Simulation summary

DFT (LDA) predicts that trigonal Ge2SbGaTe5 (P3m1) (P3m1 order with 40% unlike pairs) has a DOS near E_F (about ±0.4 eV) of 0.332 states/eV per atom and an energy relative to the P3m1 ordering with 20% unlike pairs of 3.064 meV atom⁻¹.
SCAN gives Hf3VO8 (Pmm2) a largest local spin magnetic moment μ_spin of 1.017 μ_B.
Experiment gives unstrained Fe0.75Pt0.25 (Pm-3m) a saturation moment per atom of 2.15 μB. rSCAN gives tetragonal PtFe3 (P4/mmm) (on the lattice of MnFe3) a total magnetic moment per atom of 2.16 μB/atom.
MACE-MPA-0 (machine-learned potential) gives orthorhombic ZrSSe (I2_12_12_1) an average volume per atom of 33.7 Å³ per atom.
DFT-PBEsol predicts that rhombohedral AgLi3Se2 (R-3m) has a lowest zone-center optical phonon frequency (negative if imaginary) of -47.59 cm⁻¹.
DFT-PBEsol predicts that Nb4InC3 (P63/mmc) (-1.6% uniaxial strain along [0001]) has a unit-cell edge length a of 3.151 Å, a c of 24.35 Å, a density of 8.286 g/cm3, an average nearest-neighbor distance of 2.282 Å, a minimum first-shell distance around C of 2.148 Å and a maximum distance from C to its first-shell neighbors of 2.242 Å.
DFT-PBE gives L10 PtZn (P4/mmm) a DOS near E_F (about ±0.2 eV) of 0.214 states/eV per atom and a Fermi velocity averaged over the Fermi surface of 11.73 10⁵ m/s.
In experiments on unstrained K0.5Rb0.5Cl (alloy, rock salt, Fm-3m), the density is 2.434 g/cm³ (300 K, X-ray density). DFT-PBE gives RbKCl2 (P4/mmm) (+0.5% uniaxial strain along [100]) a c of 6.552 Å, a density of 2.300 g/cm3, an average nearest-neighbor distance of 3.276 Å, a minimum first-shell distance around K of 3.276 Å, a maximum distance from K to its first-shell neighbors of 3.282 Å and an average transverse strain of -0.152 %.